First-principles data

According to HSE, BaZn2As2 (space group P-3m1) has a computed band gap of 0.95 eV. As measured, BaZn2As2 (tetragonal ThCr2Si2-type (beta), I4/mmm) has a band gap of 0.23 eV (ceramic, four-probe dc conductivity). According to r²SCAN, Y2N (space group R-3m) has a computed band gap of 0.00 eV. According to r²SCAN, KSr₂Ca₂N₂ClF₂ (space group #160) has a computed band gap of 1.90 eV. At the r²SCAN level, CaPt₄P₆ (space group #148) shows a computed band gap of 0.82 eV.